DFT results

r²SCAN run on Ag2BiCuAl4O12 (space group No. 47) finished: volume = 9.7 Å³ per atom
r2SCAN+rVV10 run on Be2SnGe2As2Te (space group P-4m2) finished: theoretical density = 5.17 g/cc, formation energy ΔE_cp relative to the most competing phases = 78 meV atom⁻¹, cohesive energy (E_coh) = 3.66 eV atom⁻¹
r²SCAN run on MgTe6O13 (space group No. 148) finished: volume = 14.4 Å³ per atom; vs observed: volume 14.15 Å³/atom (295 K, diffraction)
PBEsol run on K2MgAu9 (space group Pmm2) finished: bulk modulus = 91 GPa